{"formula": "rhombohedral TiWMoC2 (titanium tungsten molybdenum carbide)", "sg": "R3m", "xc": "PET-MAD-S 1.6 (machine-learned potential)", "elastic stiffness constant C44 [GPa]": 100.9, "Voigt-Reuss-Hill Poisson ratio ν_VRH": 0.311, "isotropic aggregate VP [km s⁻¹]": 6.176, "transverse acoustic velocity vT in polycrystalline form [km s⁻¹]": 3.232, "Debye temperature from elastic constants [K]": 474.9}
{"formula": "rhombohedral intermetallic Ti3Mo3Al2", "sg": "R32", "xc": "PET-OMat-S (machine-learned potential)", "elastic stiffness constant C44 [GPa]": 74.20, "Voigt-Reuss-Hill Poisson ratio ν_VRH": 0.318, "isotropic aggregate VP [km s⁻¹]": 6.032, "transverse acoustic velocity vT in polycrystalline form [km s⁻¹]": 3.115, "Debye temperature from elastic constants [K]": 413.5}
{"formula": "hexagonal BaAlGe (barium aluminum germanide)", "sg": "P-6m2", "xc": "PET-OMAD-S (machine-learned potential)", "elastic stiffness constant C44 [GPa]": 34.28, "Voigt-Reuss-Hill Poisson ratio ν_VRH": 0.196, "isotropic aggregate VP [km s⁻¹]": 4.351, "transverse acoustic velocity vT in polycrystalline form [km s⁻¹]": 2.676, "Debye temperature from elastic constants [K]": 291.2}
{"formula": "tetragonal intermetallic MoW2", "sg": "I4/mmm", "case": "constrained to the NbW2 lattice", "xc": "PET-OMAD-S (machine-learned potential)", "elastic stiffness constant C44 [GPa]": 93.20, "Voigt-Reuss-Hill Poisson ratio ν_VRH": 0.321, "isotropic aggregate VP [km s⁻¹]": 4.860, "transverse acoustic velocity vT in polycrystalline form [km s⁻¹]": 2.495, "Debye temperature from elastic constants [K]": 328.2}
{"formula": "tetragonal niobium phosphide (NbP)", "sg": "I41md", "case": "at 3 gigapascals", "xc": "PBEsol", "elastic stiffness constant C44 [GPa]": 112.8, "Voigt-Reuss-Hill Poisson ratio ν_VRH": 0.270, "isotropic aggregate VP [km s⁻¹]": 7.444, "transverse acoustic velocity vT in polycrystalline form [km s⁻¹]": 4.180, "Debye temperature from elastic constants [K]": 557.7, "measured": "NbP (tetragonal non-centrosymmetric, I41md) at ambient pressure: C44 109 GPa (single crystal, 77 K, ultrasound pulse-echo)"}
{"formula": "tetragonal ZrSiO", "sg": "P4/nmm", "xc": "PET-OMAD-S (machine-learned potential)", "elastic stiffness constant C44 [GPa]": 95.59, "Voigt-Reuss-Hill Poisson ratio ν_VRH": 0.241, "isotropic aggregate VP [km s⁻¹]": 7.487, "transverse acoustic velocity vT in polycrystalline form [km s⁻¹]": 4.373, "Debye temperature from elastic constants [K]": 614.2}
{"formula": "alpha-WB", "sg": "I41/amd", "xc": "PET-OMAD-S (machine-learned potential)", "elastic stiffness constant C44 [GPa]": 200.5, "Voigt-Reuss-Hill Poisson ratio ν_VRH": 0.258, "isotropic aggregate VP [km s⁻¹]": 5.932, "transverse acoustic velocity vT in polycrystalline form [km s⁻¹]": 3.386, "Debye temperature from elastic constants [K]": 515.1, "measured": "Debye temperature 391 K (calorimetric, low-temperature specific heat)"}
{"formula": "hexagonal nickel(II) selenide (NiSe)", "sg": "P63/mmc", "case": "constrained to the NiS lattice", "xc": "PET-OMat-S (machine-learned potential)", "elastic stiffness constant C44 [GPa]": 51.41, "Voigt-Reuss-Hill Poisson ratio ν_VRH": 0.450, "isotropic aggregate VP [km s⁻¹]": 5.492, "transverse acoustic velocity vT in polycrystalline form [km s⁻¹]": 1.659, "Debye temperature from elastic constants [K]": 237.3}
{"formula": "ZnHgSe2", "sg": "P3m1", "xc": "PBE", "elastic stiffness constant C44 [GPa]": 16.08, "Voigt-Reuss-Hill Poisson ratio ν_VRH": 0.334, "isotropic aggregate VP [km s⁻¹]": 3.316, "transverse acoustic velocity vT in polycrystalline form [km s⁻¹]": 1.656, "Debye temperature from elastic constants [K]": 184.2}
{"formula": "tetragonal GeSi5", "sg": "I-4m2", "xc": "PET-OMAD-S (machine-learned potential)", "elastic stiffness constant C44 [GPa]": 60.56, "Voigt-Reuss-Hill Poisson ratio ν_VRH": 0.257, "estimated Vickers hardness (empirical correlation) [GPa]": 7.357, "isotropic aggregate VP [km s⁻¹]": 7.184, "transverse acoustic velocity vT in polycrystalline form [km s⁻¹]": 4.107, "Debye temperature from elastic constants [K]": 497.1}
{"formula": "Pt", "sg": "Fm-3m", "xc": "LDA", "elastic stiffness constant C44 [GPa]": 95.56, "direction-averaged ωp [eV]": 9.107, "directionally averaged resistivity–mean free path product [10⁻¹⁶ Ω m²]": 3.367, "Voigt-Reuss-Hill Poisson ratio ν_VRH": 0.392, "isotropic aggregate VP [km s⁻¹]": 4.291, "transverse acoustic velocity vT in polycrystalline form [km s⁻¹]": 1.812, "measured": "C44 73.4 GPa (single crystal, 300 K, inelastic X-ray scattering), plasma energy 5.15 eV (Drude fit by eye to infrared optical constants), Poisson's ratio 0.39 (298 K), longitudinal speed of sound 3.96 km/s (298 K), transverse speed of sound 1730 m/s, or 1.73 km/s (293 K)"}
{"formula": "chalcopyrite CuGaSe2", "sg": "I-42d", "xc": "PET-OMAD-S (machine-learned potential)", "elastic stiffness constant C44 [GPa]": 38.40, "Voigt-Reuss-Hill Poisson ratio ν_VRH": 0.319, "isotropic aggregate VP [km s⁻¹]": 4.289, "transverse acoustic velocity vT in polycrystalline form [km s⁻¹]": 2.209, "Debye temperature from elastic constants [K]": 264.9, "measured": "Debye temperature 275 K (chalcopyrite)"}
{"formula": "hexagonal lanthanum(III) oxide", "sg": "P-3m1", "case": "at 2 gigapascals", "xc": "PET-OMAD-S (machine-learned potential)", "remark": "doubtful: it relaxed to a cell whose proportions differ from the given one's by over 8%", "elastic stiffness constant C44 [GPa]": 31.57, "Voigt-Reuss-Hill Poisson ratio ν_VRH": 0.255, "isotropic aggregate VP [km s⁻¹]": 5.283, "transverse acoustic velocity vT in polycrystalline form [km s⁻¹]": 3.031, "Debye temperature from elastic constants [K]": 401.4, "measured": "La2O3 (P-3m1) at ambient pressure: Debye temperature 433 K"}
{"formula": "rhombohedral PtSnO2 (platinum tin oxide)", "sg": "R-3m", "xc": "PET-OMat-S (machine-learned potential)", "elastic stiffness constant C44 [GPa]": 17.02, "Voigt-Reuss-Hill Poisson ratio ν_VRH": 0.413, "isotropic aggregate VP [km s⁻¹]": 3.813, "transverse acoustic velocity vT in polycrystalline form [km s⁻¹]": 1.468, "Debye temperature from elastic constants [K]": 200.3}
{"formula": "tetragonal lanthanum vanadate", "xc": "PET-OMAD-S (machine-learned potential)", "elastic stiffness constant C44 [GPa]": 20.09, "highest phonon frequency at q = 0 for the cell used in the calculation [1/cm]": 842.2, "Voigt-Reuss-Hill Poisson ratio ν_VRH": 0.286, "isotropic aggregate VP [km s⁻¹]": 4.696, "transverse acoustic velocity vT in polycrystalline form [km s⁻¹]": 2.571, "Debye temperature from elastic constants [K]": 342.6}
{"formula": "cubic BAs", "sg": "F-43m", "xc": "PBEsol", "elastic stiffness constant C44 [GPa]": 150.0, "Voigt-Reuss-Hill Poisson ratio ν_VRH": 0.148, "estimated Vickers hardness (empirical correlation) [GPa]": 19.48, "isotropic aggregate VP [km s⁻¹]": 7.713, "transverse acoustic velocity vT in polycrystalline form [km s⁻¹]": 4.957, "Debye temperature from elastic constants [K]": 679.7, "measured": "C44 173 GPa (single crystal, 295 K, picosecond interferometry), Poisson's ratio 0.22 (cubic), Knoop hardness 1900 kgf/mm² (sphalerite), Debye temperature 800 K (zincblende)"}